First-principles data

* trigonal Cu2BaGeSe4 [P3121]: r2SCANh calculated least direct gap 1.56 eV, density 5.43 g/cm³, energy above competing phases -18 meV/atom [lab value: band gap = 1.88 eV (powder); Cu2BaGeSe4 (trigonal, P31): density = 5.462 g/cm³ (single crystal, from X-ray cell)]
* Sr2Ga3Sn [P3m1]: r2SCAN density 5.12 g/cm³, energy above competing phases 19 meV/atom, cohesive energy 3.17 eV/atom, states at Fermi level 0.25 per eV per atom
* orthorhombic magnesium tin arsenide MgSn2As2 [Cmc21]: r2SCAN+rVV10 density 5.18 g/cm³, energy above competing phases 84 meV/atom, cohesive energy 3.21 eV/atom
* cubic platinum bismuth sulfide Pt3Bi2S2 [I213]: r2SCAN volume 21.9 Å³ per atom [lab value: volume = 21.25 Å³/atom (diffraction)]
* orthorhombic intermetallic BaCaSn [Pnma]: strained cells' stresses (r2SCAN+rVV10) longitudinal modulus, as AMSET was given it 58 GPa
* NiAs-type TiSb [P63/mmc]: r2SCAN+rVV10 shear modulus 48 GPa, Young's modulus 123 GPa
* monoclinic Bi2Te4O11 (001) surface [P21/c]: r2SCAN ionization potential 5.60 eV
* orthorhombic cesium samarium copper sulfide CsSm2CuS4 [Cmcm]: HSE06 highest vibration at Γ, without the longitudinal shift, in HSE06 317 cm⁻¹, scattering efficiency of the strongest Raman line above 50 cm⁻¹ in HSE06 218.1 10⁻⁹ per cm and steradian, scattering efficiency of all the Raman lines above 50 cm⁻¹, longitudinal ones aside, in HSE06 960.1 10⁻⁹ per cm and steradian, share of the strongest Raman line in the spectrum's area, in HSE06 23 %
* orthorhombic intermetallic Sc2CuGa3 [Pmm2]: r2SCAN width of the hyperbolic range of photon energy 0.00 eV, chroma C* 6, lightness L* 76.3, redness a* 1, yellowness b* 6, least plasma energy over polarisations 3.90 eV
* Pb6WO6(BO3)2 [Cmcm]: r2SCAN+rVV10 bulk modulus 44 GPa
* tetragonal calcium gallium telluride CaGa2Te4 [I422]: r2SCAN shear modulus 15 GPa, Young's modulus 37 GPa
* orthorhombic vanadium manganese boride VMn2B4 (015) surface [Immm]: r2SCAN work function 4.56 eV
* rhombohedral scandium gallium oxide Sc3GaO6 [R-3], bands: hse06, direction: fastest, kelvin: 300, field: 300, length: 50, deformation: 0.5: ensemble Monte Carlo (on r2SCAN's valleys corrected by HSE06, with an input set by hand) (remark: with an input chosen by hand, with couplings borrowed from higher states, still rising where the simulation ends) maximum drift velocity of electrons 0.47 10⁷ cm/s
* trigonal strontium tantalum oxide Sr4Ta2O9 [P-3c1]: harmonic phonons in HSE06 (as a correction to r2SCAN's) mean phonon frequency by HSE06 313 cm⁻¹, zero-point energy by HSE06 58.1 meV per atom, lowest phonon among the waves that double the cell (negative if imaginary) by HSE06 26 cm⁻¹, top of the phonon spectrum by HSE06 770 cm⁻¹, root-mean-square displacement of O along one axis at 0 K by HSE06 0.0583 Å, mean force constant of O by HSE06 193 N/m
* monoclinic aluminum sulfide Al6S7 [P21/m]: r2SCAN formation energy -0.94 eV per atom
* orthorhombic nickel aluminum germanide Ni2AlGe3 [C2221]: PBEsol bulk modulus 133 GPa
* ScTiAs [I4/mmm], (001) surface: r2SCAN surface energy 1.16 J/m²
* monoclinic ZnCu2SiTe2Se2 [C2], temperature: 300: Boltzmann equation in r2SCAN mean lattice thermal conductivity in r2SCAN at 300 K 3.89 W/(m K), lattice thermal conductivity in its worst direction at 300 K by the Boltzmann equation in r2SCAN 3.27 W/(m K), ratio of the best direction's lattice thermal conductivity to the worst's at 300 K by the Boltzmann equation in r2SCAN 1.34, mean width of the phonons, as a share of their frequency, at 300 K by the Boltzmann equation in r2SCAN 2.73 %, share of the lattice thermal conductivity that is tunnelling between modes at 300 K by the Boltzmann equation in r2SCAN 2.84 %
* tetragonal red lead [P42/mbc]: r2SCANh calculated least direct gap 2.24 eV, calculated band gap with spin-orbit coupling 2.11 eV, density 8.74 g/cm³, energy above competing phases -30 meV/atom [lab value: band gap = 2.25 eV (red lead), density = 8.92 g/cm³ (minium)]
* orthorhombic bismuth gold selenide BiAuSe [Pca21]: r2SCAN+D4 shear modulus 12 GPa, Young's modulus 33 GPa
* monoclinic lithium barium iron nitride LiBa2Fe2N3 [C2/c]: r2SCAN formation energy -0.66 eV per atom
* ZnGaAlTe4 [I-4]: first-order quasi-harmonic phonons in HSE06 (with r2SCAN's k-mesh correction) share of the positive part of the expansion at 300 K that modes with a negative Grüneisen parameter cancel, by HSE06 2 %
* tetragonal zinc manganite [I41/amd]: HSE06 calculated least direct gap 3.11 eV [lab value: band gap = 1.7 eV (spinel, p-type)]
* HfGa2-type Al2Ti (114) surface: r2SCAN surface energy 1.80 J/m²